First-principles data

formula & space group & case & theory & remark & volume per atom [Å³ per atom] & observed \\
\hline
monoclinic Mg$_2$PbTe$_4$Zn & Pm & - & SevenNet-l3i5 (machine-learned potential) & - & 36 & - \\
V3NbRu2 & P4/mmm & - & PBEsol & - & 14 & - \\
AlB2-type BaGa$_2$ & - & - & HSE06 & - & 29 & - \\
tetragonal Ga$_2$InRh$_8$Ti$_2$Zn$_3$ & I4/mmm & - & r²SCAN & - & 14 & - \\
rhombohedral Ge$_2$PdRuSi$_2$ & R$\bar{3}$m & - & MACE-MPA-0 (machine-learned potential) & - & 17 & - \\
CdO & Fm-3m & - & rev-vdW-DF2 & - & 13 & volume 12.94 Å³/atom (diffraction) \\
monoclinic Ba$_2$Ir$_3$Pt & Cm & - & PET-OMat-S (machine-learned potential) & - & 21 & - \\
tetragonal C$_{24}$H$_{20}$Si & P$\bar{4}$2$_1$c & biaxial ε$_∥$ = +1%, (110) plane & rVV10 & doubtful: the cell isn't fully relaxed & 10 & unstrained C24H20Si (P-421c): volume 10.29 Å³/atom (293 K, diffraction) \\
triclinic C$_6$H$_{10}$INO$_2$ & P$\bar{1}$ & external pressure of 8 GPa & HSE06+D3(BJ) & - & 8 & C6H10INO2 (P-1) at ambient pressure: volume 10.57 Å³/atom (293 K, diffraction) \\
orthorhombic CoMoSi & Pnma & - & r²SCAN & - & 12 & - \\
Sc5Ag4Sn & P4/mmm & - & LDA & - & 19 & - \\
Rh3Co & Pm-3m & -1.5% uniaxial strain along [110] & SevenNet-l3i5 (machine-learned potential) & - & 13 & - \\
rhombohedral Hg$_4$MgS$_2$Se$_3$ & R3m & - & PBEsol & - & 27 & - \\
Cd2SnPbPAs3 & P1 & +2% biaxial strain in the (001) plane & PBEsol & - & 28 & - \\
tetragonal Ba$_3$CaIr$_4$Ta$_4$ & I4mm & +2.4% axial strain in the [100] direction & PET-OMat-S (machine-learned potential) & - & 28 & - \\
UBi & Pm-3m & - & HSE06 & - & 29 & UBi (Fm-3m): volume 32.22 Å³/atom (diffraction) \\
BaCaMnZn2As2O2 & I4mm & - & PBEsol & - & 17 & - \\
tetragonal Bi$_2$ClGdO$_4$ & P4/mmm & biaxial ε$_∥$ = -3%, (001) plane & MACE-MPA-0 (machine-learned potential) & - & 17 & unstrained Bi2ClGdO4 (P4/mmm): volume 16.75 Å³/atom (diffraction) \\
rhombohedral S$_4$Sn$_3$Zn & R$\bar{3}$m & - & r²SCAN & - & 22 & - \\
zinc blende AlAs & - & biaxial ε$_∥$ = -2%, (001) plane & PBEsol & - & 22 & unstrained AlAs (F-43m): volume 22.67 Å³/atom (diffraction) \\
orthorhombic Ru$_2$TaTi & Pmma & biaxial ε$_∥$ = +1%, (010) plane & PBEsol & - & 15 & - \\
trigonal Hg$_5$S$_2$Te$_4$Zn & P3m1 & - & PBEsol & - & 30 & - \\
Zr3VS2Se6 & P3m1 & - & rev-vdW-DF2 & - & 23 & - \\
tetragonal CdPbRb$_2$Te$_4$ & P4/nbm & - & r²SCAN & - & 38 & - \\
rhombohedral B$_2$CaS$_6$Y & R$\bar{3}$ & - & PBEsol & - & 22 & - \\
trigonal CdPbSnTe$_3$ & P3m1 & biaxial ε$_∥$ = +1.2%, (0001) plane & PET-OMat-S (machine-learned potential) & - & 33 & - \\
orthorhombic SnV$_4$W$_4$ & Imm2 & external pressure of 4 GPa & r²SCAN & - & 15 & - \\
monoclinic Al$_8$As$_3$PSb$_4$ & C2 & +0.75% axial strain in the [010] direction & MACE-MPA-0 (machine-learned potential) & - & 26 & - \\
As2S2Se & R3m & -1% biaxial strain in the (0001) plane & HSE06+D3 & - & 21 & - \\
LaMn2Si2C & P4/mmm & spins ferromagnetic & BLYP & - & 15 & - \\
cubic AuO$_6$ScSr$_2$ & Fm$\bar{3}$m & external pressure of 3 GPa & SCAN & - & 13 & - \\
monoclinic Al$_3$Ga$_2$N$_4$P$_2$Sc & Cm & biaxial ε$_∥$ = +2%, (001) plane & MACE-MPA-0 (machine-learned potential) & - & 15 & - \\